First-principles data

r2SCAN+SOC run on tetragonal iridium(IV) oxide [P42/mnm, no. 136] finished: computed band-gap energy = 0.00 eV; vs experimental value: band gap = 0 eV (rutile, metallic, no gap)
sX-LDA run on tetragonal CoAg2I4 [P-42m, no. 111], up-up-down magnetic order finished: computed band-gap energy = 3.08 eV
TPSS run on rhombohedral NiBaCl6 [R-3m, no. 166], under 2 GPa pressure (remark: doubtful: the gap is so narrow that the bands may be crossed or inverted) finished: computed band-gap energy = 0.03 eV
evGW@r2SCAN run on orthorhombic HgAuCsTe2 [Cmme, no. 67] finished: computed band-gap energy = 1.83 eV
HISS run on NpRh2Ge2 [I4/mmm] finished: computed band-gap energy = 0.00 eV
HSE06 hybrid DFT run on triclinic Y2SrBaO5 [P-1, no. 2], (001) biaxial strain, ε = +0.75% finished: computed band-gap energy = 4.62 eV
HSE06 hybrid DFT run on MnCN2 [P-6m2] finished: computed band-gap energy = 2.65 eV; vs experimental value: MnCN2 (R-3m): band gap = 3.4 eV (powder, 295 K, N K-edge X-ray emission and absorption)
HSE06 hybrid DFT run on monoclinic HgZn2CdSe3Te [Cm, no. 8], ordered Cm structure with 50% unlike-atom pairs finished: computed band-gap energy = 1.08 eV
r2SCAN meta-GGA run on Y6Si2PTe3 [C2/m], +1% biaxial strain in the (001) plane finished: computed band-gap energy = 0.00 eV
PBEsol+DMFT run on orthorhombic Al4Cu3Co2 [Pmmm, no. 47] finished: computed band-gap energy = 0.00 eV
r2SCAN meta-GGA run on Mg2LaPt [Cmcm] finished: computed band-gap energy = 0.00 eV
GGA-PBEsol run on trigonal NbTiC [P-3m1, no. 164], ordered P-3m1 structure with 25% unlike-atom pairs finished: computed band-gap energy = 0.00 eV
HSE06 hybrid DFT run on TiAl2 [Cmmm], at 4.5 GPa finished: computed band-gap energy = 0.00 eV
GW (G₀W₀@r2SCAN) run on Sr3MoO6 [C2/m], -1.5% uniaxial strain along [010] finished: computed band-gap energy = 3.92 eV
PBEsol+DMFT run on rhombohedral CrCuTe2 [R-3m, no. 166], under 8 GPa pressure finished: computed band-gap energy = 0.00 eV
HSE06 hybrid DFT run on trigonal Ti5HfC4 [P3m1, no. 156] finished: computed band-gap energy = 0.00 eV